formula & functional & volume [Å³ per atom] & experimental value \\
\hline
chalcopyrite CuAlSe2 & PBEsol+D3 & 21 & volume = 21.54 Å³/atom (diffraction) \\
hcp Y & GGA-PBE & 33 & volume = 33.79 Å³/atom (diffraction) \\